DFT results

| Crystal | Symmetry | Case | Functional | Remark | Result | expt. |
|---|---|---|---|---|---|---|
| TaWMo2 | Immm | (010) surface, 11.2 Å film | r2SCAN | - | specific surface energy 3.13 J/m2 | - |
| Ta4SnC2As | P-6m2 | neutral Sn on the As site (SnAs), supercell of 32 atoms | optB88-vdW | - | DOS near E_F (about ±0.4 eV) 0.394 states/eV per atom | - |
| Y4Ru4Ga | C2/m | - | r2SCAN | - | DOS near E_F (about ±0.4 eV) 0.745 states/eV per atom | - |
| ordered Hg0.25Zn0.75Se0.25Te0.75 | Amm2 | - | HSE06 | - | calculated widest DOS gap near the Fermi level E_F 0.917 eV; calculated energy gap between occupied and unoccupied states 0.917 eV | - |
| hafnium gallium nitride (Hf6Ga2N) | P-3m1 | - | PBEsol | - | ω_max(Γ) of the simulation cell 521.8 cm^-1 | - |
| barium lutetium oxide (Ba3Lu2O6) | I4/mmm | (101) facet, 4.2 Å thick | HISS+SOC | - | ionization potential 5.31 eV | - |
| copper platinum antimonide (CuPtSb) | F-43m | (110) facet, 6.4 Å thick | r2SCAN+SOC | doubtful: it includes the strain energy of another functional's geometry | specific surface energy 0.95 J/m2 | - |
| LiCaBi | Pnma | (100) surface, 15.4 Å film | HSE12s | - | ionization potential 3.68 eV | - |
| Y4CSeS | Imma | - | PBEsol | - | ΔH_f -1.30 eV per atom | - |
| mercury sulfide (HgS) | C2 | - | LDA | - | volume per atom 20.9 Å³/atom | HgS (F-43m): volume 25.05 Å³/atom (diffraction) |
| TiSn3S5Se3 | P1 | neutral Se vacancy defect (VSe) (site 2 of 3), 24 atoms per supercell, pure elements as reference | r2SCAN-L | doubtful: it includes the strain energy of another functional's geometry | E_f 1.30 eV | - |
| Ba3Sr2Ca | Cmmm | - | PBEsol | - | DOS near E_F (about ±0.4 eV) 1.405 states/eV per atom | - |
| phi-Mn3Al10 | - | - | PBEsol | - | DOS near E_F (about ±0.4 eV) 0.520 states/eV per atom; spin polarisation of the electronic states near the Fermi level 8.33 %; largest on-site spin moment 0.751 Bohr magnetons | - |
| AuBS2 | P21 | - | TASK | - | CBM effective mass 0.59 m₀ | - |
| Ni4Al intermetallic | Imma | (001) facet, 11.9 Å thick | PBEsol | - | mean nearest-neighbour (NN) spacing 2.344 Å; height difference between the highest and lowest nuclei in the film 10.52 Å; minimum interatomic distance 2.279 Å | - |
| Sr2NiO3Cl | - | (100) film, about 8 Å thick | r2SCAN | - | ionization potential 4.96 eV | - |